Calculated properties

1. lonsdaleite Si: modified Tersoff (force field) V/N 20.1 Å^3/atom; vs measured: Si (Fd-3m): volume = 20.02 Å³/atom (diffraction)
2. rutile-type RuO2: GGA-PBEsol DOS near EF (about ±0.2 eV) 0.559 states/eV per atom, polarization-averaged intraband plasma energy 3.643 eV, bare in-plane plasma frequency ωp,ab 3.641 eV, Drude ħω_p (c-axis component) 3.645 eV, ρ0λ averaged over transport directions 11.74 10⁻¹⁶ Ω m², in-plane ρλ product 12.04 10⁻¹⁶ Ω m²; vs measured: plasma energy = 5.22 eV (Drude term of Drude-Lorentz fit, bulk), plasma energy = 3.16 eV (in the basal plane, for light polarised along a, at 10 K and at room temperature, from optical reflectivity, on a single crystal)
3. InBPSb (space group R3m), +1.5% biaxial strain in the (0001) plane: PET-OMat-S (machine-learned potential) V/N 22.8 Å^3/atom
4. pyrite-type NiAs2 (space group Pa-3): r²SCAN+rVV10 DOS near EF (about ±0.4 eV) 0.229 states/eV per atom
5. tetragonal Rb2ClF (space group No. 123): HSE06@PBE calculated E_gap 6.59 eV
6. Cu3Ir (space group Pm-3m): PW91 calculated E_gap 0.00 eV
7. cubic TiC, +1.6% biaxial (110) strain at constant perpendicular cell length: GFN1-xTB (tight binding) energy relative to the unstrained structure 9.824 meV per atom, mean in-plane stress σ∥ (positive = tensile) 9.370 GPa
8. tetragonal Nb2TaVC4 (space group No. 119): GGA-PBEsol density ρ 9.193 g/cm^3, mean NN distance 2.168 Å, cell parameter a 4.386 Å, unit cell dimension c 8.749 Å, mean bond length between the V site and its 6 nearest neighbours 2.176 Å
9. WC-type NbN: GGA-PBEsol (remark: without LO-TO splitting) ω_max(Γ) 547 1/cm
10. orthorhombic Pd2CaP2 (space group No. 69): LAK DOS near EF (about ±0.4 eV) 0.351 states/eV per atom
11. wurtzite GaSb (space group No. 186): PET-OMAD-S (machine-learned potential) elastic constant C44 22.66 GPa, ν_VRH 0.266, calculated Vickers hardness (empirical relation) 3.985 GPa, polycrystalline longitudinal sound velocity 3.854 km s⁻¹, shear sound speed (polycrystalline) 2.175 km s⁻¹, Debye temperature from elastic constants 235.8 K; vs measured: GaSb (F-43m): Poisson's ratio = 0.248 (isotropic average of measured elastic constants), longitudinal speed of sound = 4.3 km/s, transverse speed of sound = 2.52 km/s, Debye temperature = 265 K; GaSb (zinc blende, F-43m): microindentation hardness = 469 kgf/mm² (20 g load, PMT-3 microhardness tester)
12. rhombohedral Ga2Li3 (space group No. 166): MACE-MPA-0 (machine-learned potential) V/N 15.1 Å^3/atom; vs measured: volume = 15.30 Å³/atom (diffraction)
13. 3C-SiC, +1.5% strain applied along the [111] axis: vdW-DF-cx energy relative to the unstrained structure 3.862 meV per atom, tension-positive uniaxial stress 7.664 GPa
14. tetragonal LiBGeO4 (space group No. 82), pressure: 3 GPa: HSE06@PBE calculated minimum vertical band gap 7.017 eV
15. layered CoLiO2 (space group No. 166), pressure: 15 GPa: DFT-LDA me* 1.63 m₀
16. orthorhombic NbTa2CN2 (space group No. 38): DFT-LDA (remark: doubtful: it includes the strain energy of another functional's geometry) E_form -1.19 eV per atom
17. CaCu5-type YCu5 (space group P6/mmm): PET-OMAD-S (machine-learned potential) G_Hill 45.94 GPa, VRH Young's modulus 121.4 GPa, elastic constant C11 169.5 GPa, elastic constant C12 81.55 GPa, elastic constant C13 80.53 GPa, elastic constant C33 194.1 GPa
18. rock-salt CaO (space group Fm-3m), +3.6% biaxial strain in the (001) plane, other dimensions held: GW (G0W0@LDA) calculated minimum vertical band gap 6.195 eV; vs measured: unstrained CaO (NaCl type, Fm-3m): smallest direct gap = 6.88 eV (single crystal, 2 K, direct gap at X point)
19. hexagonal ReB2, -1% strain applied along the [0001] axis: GGA-PBEsol ρ(300 K) 5.6 μΩ cm
20. B2 IrAl (space group Pm-3m): r²SCAN V/N 13.4 Å^3/atom
21. marcasite-type RuTe2 (space group No. 58): GGA-PBEsol calculated E_gap 0.37 eV; vs measured: RuTe2 (Pa-3): band gap = 0.39 eV (single crystal, optical absorption)
22. AuCu3-type In3Sc: GGA-PBEsol ρ(300 K) 14.7 μΩ cm
23. delta-HfN: LDA (VWN) DOS near EF (about ±0.2 eV) 0.301 states/eV per atom, average electron speed at the Fermi level 11.03 10⁵ m/s, polarization-averaged intraband plasma energy 9.298 eV, ρ0λ averaged over transport directions 6.495 10⁻¹⁶ Ω m²; vs measured: HfN (Fm-3m): plasma energy = 8.09 eV (film, 295 K, Drude-Lorentz fit to published optical spectra)
24. cubic Cd4SeS3 (space group No. 215): GGA-PBE V/N 27.0 Å^3/atom
25. tetragonal AlLiGe (space group No. 129): PET-OMat-S (machine-learned potential) E_form -0.25 eV per atom
26. trigonal PtRb2C2 (space group No. 164): GGA-PBEsol (remark: doubtful) harmonic average of the effective mass of holes over crystal directions 0.395 m₀
27. cubic In2RhLi (space group No. 225): GGA-PBEsol incompressibility 105 GPa
28. rhombohedral ZnMgO2 (space group No. 166): r²SCAN calculated minimum vertical band gap 3.679 eV; vs measured: ZnMgO2 (alloy, P63mc): band gap = 4.5 eV (film)
29. cubic CaCl2 (space group No. 225): DFT-LDA me* 0.73 m₀
30. delta-WC: RPBE calculated E_gap 0.00 eV; vs measured: band gap = 0 eV (a metal, no gap)
31. tetragonal Pt2GeSi (space group No. 99): r²SCAN phonon-induced electrical resistivity parallel to the basal plane at room temperature 11.80 μΩ cm, c-axis resistivity due to electron-phonon scattering at room temperature 10.08 μΩ cm, e-ph coupling constant 0.197, 300 K electron mean free path 20.39 nm
32. cubic Al2NiMo (space group No. 225): DFT-LDA DOS near EF (about ±0.2 eV) 0.832 states/eV per atom, average electron speed at the Fermi level 3.845 10⁵ m/s